Crystal & Space group & Case & Method & Calculated E_gap [eV] & measured \\
\hline
Ga₂Bi₂Se₅ & P-3m1, trigonal & - & rev-vdW-DF2 & 0.0 & - \\
C₁₃H₁₀N₄O₅ & C2, monoclinic & -1.5% biaxial strain in the (010) plane & HSE06+D3 & 2.9 & - \\
BaPd2As2 & P4/mmm & at 3 GPa & optPBE-vdW & 0.0 & BaPd2As2 (P4/mmm) at ambient pressure: band gap = 0 eV (a metal, no gap) \\
Ru₅Ni & Cmmm, orthorhombic & - & HSE06 & 0.0 & - \\
Pb4SrTe5 & R-3m & -0.8% biaxial strain in the (0001) plane & LDA & 1.0 & - \\
V₂CrSi₆ & C222, orthorhombic & - & WC & 0.0 & - \\
Y2AuZn & Fm-3m & - & HSE06 & 0.0 & - \\
Ti₅Co₄Pt & P4/mmm, tetragonal & - & BLYP & 0.0 & - \\
ordered Sn₀.₄Ge₀.₆Se & Immm, orthorhombic & +3% biaxial strain in the (001) plane, other dimensions held & vdW-DF2 & 0.3 & Sn0.4Ge0.6Se (Pnma): band gap = 1.05 eV (nanostructure, diffuse reflectance) \\
Sn₃SiS₄Se₄ & P2/m, monoclinic & +1.5% biaxial strain in the (100) plane, other dimensions held & vdW-DF-cx & 0.7 & - \\
MgZn₄STe₄ & I-4m2, tetragonal & - & HSE06 & 2.2 & - \\
Ba2AgMg4Al3 & P-4m2 & - & HSEsol & 0.0 & - \\
Pt₃Se₄ & R-3m, rhombohedral & at 1 GPa & LAK & 0.0 & - \\
PbCdF₄ & P4/mmm, tetragonal & - & DD-r2SCANH & 6.1 & - \\
3R-MoSe₂ & - & +1% uniaxial strain along [0001] & HSE12 & 1.7 & MoSe2 (3-layer polytype, R3m): optical gap = 1.4 eV (nanostructure, 2 layers, 4 K, photoluminescence) \\
PbGeAs₂ & I-42d, tetragonal & - & HSE06 & 0.2 & - \\